DFT results

compound  symmetry  case  expt.  theory  result
CrPt6Au  P4/mmm  -  -  DFT (r2SCAN)  a 3.928 angstrom; cell length c 7.918 angstrom
cubic BAs  F-43m  Pt substituting for B, 1 in 27  -  DFT (r2SCAN)  a 4.819 angstrom; avg. dopant–NN distance (4 neighbors) 2.319 angstrom; ΔV/V (per-atom volumes) 2.239 %
MgMn6Sn6  P6/mmm  -  a = 5.517, c = 9.032 Å (powder, X-ray diffraction)  DFT (PBEsol)  a 5.362 angstrom; cell length c 8.792 angstrom
CaNiN  P42/mmc  -  a = 3.581, c = 7.01 Å (powder X-ray diffraction)  DFT (r2SCAN)  a 3.528 angstrom; cell length c 7.022 angstrom
Pd5AgSn3  P63/mcm  -  -  DFT (r2SCAN)  a 7.946 angstrom; cell length c 5.628 angstrom
HgSnBi2  Fm-3m  -  -  DFT (r2SCAN)  a 7.724 angstrom
Cs2Ni3S4  P63/mmc  -  -  DFT (r2SCAN)  a 5.847 angstrom; cell length c 15.25 angstrom
HgZnSeTe  Pm  -  -  DFT (r2SCAN)  a 7.522 angstrom; unit-cell parameter b 4.325 angstrom; cell length c 10.63 angstrom
Cr3Si-type Nb3Sb  -  Ta_{Nb}, 1 of 24 replaced  -  DFT (r2SCAN)  a 5.278 angstrom; avg. dopant–NN distance (14 neighbors) 3.065 angstrom; ΔV/V (per-atom volumes) -0.007 %
Sr4PSe2  P21/m  Sb_{P}, 1 of 4 replaced  -  DFT (r2SCAN)  a 4.404 angstrom; unit-cell parameter b 14.80 angstrom; cell length c 7.525 angstrom; avg. dopant–NN distance (6 neighbors) 3.367 angstrom; ΔV/V (per-atom volumes) 2.343 %
Sr2Cr3As2O2  C2  -  -  DFT (PBEsol)  a 5.598 angstrom; unit-cell parameter b 5.598 angstrom; cell length c 9.611 angstrom
Zn3Al2Si3N8  Pm  C_{N} (site 6 of 8), 1 of 16 replaced  -  DFT (r2SCAN)  a 5.409 angstrom; unit-cell parameter b 3.103 angstrom; cell length c 10.14 angstrom; avg. dopant–NN distance (3 neighbors) 1.873 angstrom; ΔV/V (per-atom volumes) 0.154 %